DFT results

silver thallium telluride (AgTlTe) (P4/nmm) | MACE-MPA-0 (machine-learned potential) | volume 30.1 Å³/atom [observed: AgTlTe (Pnma): volume = 27.63 Å³/atom (diffraction)]
RbKAu2SeS (Amm2), +1% biaxial strain in the (001) plane | r²SCAN+SOC | volume 30.7 Å³/atom
Hf2V3Pt (R-3m), -1.5% uniaxial strain along [0001] | r²SCAN | volume 16.2 Å³/atom
coesite (SiO2), ε_biax = -1.2% in the (100) plane | GGA-PBEsol | volume 11.4 Å³/atom [observed: unstrained SiO2 (C2/c): volume = 11.45 Å³/atom (diffraction)]